formula  space group  system  experimental value  functional  result
chalcopyrite silver aluminium sulfide  -  -  band gap = 3.13 eV (single crystal, room-temperature gap)  DFT-HSE06  computed largest spacing between adjacent energy levels near the Fermi level 3.171 eV; computed HOMO-LUMO energy gap ΔE_HL 3.171 eV
MgHf3Pd4  P4/mmm  -  -  DFT-r2SCAN  cell parameter a 4.674 Å; unit-cell parameter c 6.485 Å
CaSc4Zn5  P4/mmm  (101) facet, 6.6 Å film  -  DFT (LDA)  D(E) averaged from about 0.2 eV below to about 0.2 eV above E_F 1.176 states/eV per atom
MgCdHg2Se4  I-42m  Bi_Hg, 10% Bi  -  DFT-HSE06  computed largest spacing between adjacent energy levels near the Fermi level 1.246 eV; computed HOMO-LUMO energy gap ΔE_HL 0.000 eV